Q: What does DFT (PBEsol) give for Hf2Ge (I4/mcm) (uniaxial strain ε = +1.5% along [100])?
A: The volume is 19 Å³/atom.

Q: What does WC give for SrYAl2 (Amm2) (remark: doubtful: it includes the strain energy of another functional's geometry)?
A: The formation energy is -0.2 eV/atom.

Q: What does DFT (PBEsol) give for GaAl4P5 (I-4m2) (remark: without LO-TO splitting)?
A: The highest zone-center phonon is 474 cm-1.

Task: estimate the DFT (PBEsol) result for ordered In0.4Al0.6As0.6P0.4 (Imm2) (remark: without LO-TO splitting).
Answer: highest zone-center phonon 409 cm-1

Task: estimate the DFT (PBEsol) result for V4RhAu3 (I4/mmm) (on the lattice of Ta4RhAu3).
Answer: magnetic moment 0.0 μB/atom

Q: What does DFT (PBEsol) give for In2Al2P3N (Pmm2)?
A: The lowest optical phonon at the zone centre (negative if imaginary) is 56.06 cm⁻¹, the mean lattice thermal conductivity at 300 K is 16.63 W/(m K) and the mean lattice thermal conductivity at 300 K with a single isotope of each element is 16.66 W/(m K).

Q: What does HSE06+D3(BJ) give for ordered In0.5Ga0.5SeI (Cm)?
A: The volume is 31 Å³/atom.

Task: estimate the DFT (PBEsol) result for SrB2S4 (Cccm).
Answer: volume 19 Å³/atom
When SrB2S4 (R-3) is measured, the volume is 21.93 Å³/atom (diffraction).

Task: estimate the HSEsol+SOC result for LaCu4Ag2 (I4/mmm).
Answer: density of states within about 0.2 eV of the Fermi level 0.519 states/eV per atom

Task: estimate the DD-PBE0 result for BaTa2As2O11 (R-3m).
Answer: calculated band gap 5.5 eV

Task: estimate the DFT-LDA result for ordered GaAlTe1.5S1.5 (Cm).
Answer: hole mass (harmonic mean over directions) 0.483 m_e and energy of mixing from GaAlS3 and GaAlTe3 in the Cmc21 structure 46.15 meV/atom

Q: What does hybrid DFT (HSE06) give for CaO (P42/mnm)?
A: The volume is 18 Å³/atom.
As measured, CaO (Fm-3m) has a volume of 13.92 Å³/atom (298 K, diffraction).

Q: What does CAM-B3LYP give for HfZr2O6 (Cm)?
A: The calculated band gap is 9.0 eV.

Task: estimate the PET-OMat-S (machine-learned potential) result for ZrTaFe2 (P4/mmm).
Answer: volume 15 Å³/atom

Q: What does hybrid DFT (HSE06) give for stannite Ag2ZnSnS4 (remark: without LO-TO splitting)?
A: The highest zone-center phonon is 345 cm-1.

Task: estimate the CAM-B3LYP+SOC result for Sr2Ca2Zn2P2BiSb (Cm).
Answer: calculated band gap 2.9 eV